DFT results

Crystal, Space group, Functional, Remark, Calculated bandgap energy [eV], experiment
lanthanum rhodium oxide, Pnma, r²SCAN+rVV10, -, 0.86, band gap 1.35 eV
yttrium monoaluminate, Pnma, DFT-HSE06, -, 7.43, -
B-type dysprosium(III) oxide, -, DFT-HSE06, 4f levels left out, 5.56, Dy2O3 (Ia-3): band gap 4.9 eV (optical edge)
strontium lutetium oxide, Fd-3m, an optimally tuned hybrid with spin-orbit coupling, -, 5.92, -
Sr6Lu17AgO32, Pm, DFT-HSE06, -, 4.63, -
NH4SnI5, P-42m, DFT-HSE06, -, 1.50, -
PaFe4P12, Im-3, DFT-HSE06, -, 1.12, -
SnTaSe2, P63/mmc, HSEsol, -, 0.00, -
CrMnP8, P1, r²SCAN+rVV10, -, 0.00, -
NaLi2BeAlS4, Cc, r²SCANh, -, 5.01, -
YOBr, I4/mmm, DFT-HSE06, -, 5.87, -
rubidium lead trichloride, Pnma, DFT-HSE06, -, 3.41, -
tetragonal InTe, I4/mcm, DFT-PBE, -, 0.00, "band gap 0.22 eV (polycrystal, optical absorption)"
RaBaHf2O6, Fm-3m, DFT-HSE06, -, 5.19, -
ScHSe, P-6m2, DFT-HSE06, -, 1.48, -
CaCdP8, P1, DFT-HSE06, -, 1.07, -
BiCdO2I, Cmcm, DFT-HSE06, -, 2.37, "BiCdO2I (alloy, I4/mmm): band gap 2.52 eV (nanostructure, optical absorption edge)"
Li47N11Te7, Cm, DFT-HSE06, -, 3.16, -
NaFeO3, Pmc21, DFT-HSE06, -, 2.65, -
elpasolite cesium sodium scandium chloride, -, GW (G0W0@r²SCAN), -, 7.42, -
Y2CoAl6, Fm-3m, DFT-PBE, -, 0.00, -
Cs2Cd7Te8, P1, r²SCAN+rVV10, -, 1.46, -
potassium cesium antimonide, Fm-3m, DFT-HSE06, -, 1.61, "band gap 1.0 eV (cubic, p-type photocathode)"
lithia, P2/m, r²SCANh, -, 3.74, Li2O (Fm-3m): band gap 8.0 eV
Tl2Pt3S4, Immm, DFT-HSE06, -, 0.85, -
Li3Fe3Te2O12, P2, DFT-r2SCAN, -, 1.69, -
Tl2PbBr4, I-42d, DFT-HSE06, -, 2.71, -
KCuO2, Cmcm, DFT-HSE06, -, 2.98, -
NaScS2, R-3m, DFT-HSE06, -, 2.69, -
germanium monoarsenide, P63mc, r²SCAN+D4, -, 0.00, "GeAs (monoclinic layered, C2/m): band gap 0.8 eV (single crystal, 77 K, scanning tunnelling spectroscopy)"
Rh2VGa, Fm-3m, DFT-r2SCAN, -, 0.00, -
perovskite thallium manganese trifluoride, -, DFT-HSE06, -, 4.46, -